Compound	Symmetry	System	Functional	Remark	Result	measured
CuGaAl	F-43m	-	DFT-PBE	-	electronic density of states near the Fermi level (within about 0.4 eV) 0.280 states/eV per atom	-
YLuCl6	P-6	neutral Y interstitial, 24-atom cell	DFT-r2SCAN	doubtful: the moment doesn't fit the electron count, so bands are partly filled on this k-mesh	total spin magnetic moment of the cell 1.137 μB; maximum local spin moment 0.605 μB	-
HfCoIrSi₂	Cmme	-	WC	-	calculated VBM–CBM gap 0.00 eV	-
ZrTi₂N₃	Immm	Mn dopant on a Ti site, Mn doping level: 25%	DFT-PBEsol	-	electronic density of states near the Fermi level (within about 0.4 eV) 0.469 states/eV per atom; spin polarization ratio near the Fermi energy 21.26 %; total spin magnetic moment of the cell 4.142 μB; maximum local spin moment 3.582 μB	-
Cs2SnI6	Fm-3m	(111) surface, 13.9 Å film	PBE0@PBE	-	VBM depth below vacuum 6.80 eV	Cs2SnI6 (Fm-3m): ionisation energy = 5.94 eV (powder, 300 K, UPS)
TiMo₃N₂	Imm2	-	PET-OMAD-S (machine-learned potential)	-	G_H 120.7 GPa; Hill Young's modulus E_H 314.5 GPa	-
(100)-oriented AgAl₅ surface	C2/m	thickness t = 14.0 Å	DFT-PBEsol	-	electronic density of states near the Fermi level (within about 0.2 eV) 0.393 states/eV per atom	-
sodium indate	R-3m	neutral Na vacancy defect, 28 atoms per supercell	DFT-PBEsol	-	average outward movement of the atoms coordinating the defect site 0.079 Å; displacement d_max of the most displaced host atom 0.080 Å	-
BaSr2Ti3O9	P-3m1	neutral O vacancy (site 2 of 2), 30-atom cell	DFT-PBE	-	average outward movement of the atoms coordinating the defect site 0.188 Å; displacement d_max of the most displaced host atom 0.190 Å	-
TiSiC₂	P6₃mc	-	DFT-PBEsol	-	formation energy per atom -0.10 eV per atom	-
ZrTi₄N₅	I4/m	-	DFT-PBEsol	-	electronic density of states near the Fermi level (within about 0.4 eV) 0.409 states/eV per atom	-
(010)-oriented CrNb₂CN₂ surface	Imm2	thickness t = 4.3 Å	DFT (LDA)	-	electronic density of states near the Fermi level (within about 0.2 eV) 0.598 states/eV per atom; spin polarization ratio near the Fermi energy -4.79 %; maximum local spin moment 2.300 μB	-
Al₃In₂As₃Sb₂	Cm	neutral In vacancy defect (next to 4 As), 30 atoms per supercell	DFT-PBEsol	-	average outward movement of the atoms coordinating the defect site -0.335 Å; displacement d_max of the most displaced host atom 0.425 Å	-
(11-20)-oriented Li₄Ag₂InBi surface	R3m	thickness t = 11.6 Å	PW91	doubtful: it includes the strain energy of another functional's geometry	surface energy σ 0.57 J m⁻²	-
Cs₂PtIBr₃	Amm2	Se dopant on an I site, 1 out of 4	DFT-PBEsol	-	ΔE_sub 1.61 eV	-
SnSSe	Imma	(110) surface, 8.0 Å film	DFT (LDA)	-	calculated direct gap E_g,dir 0.573 eV	-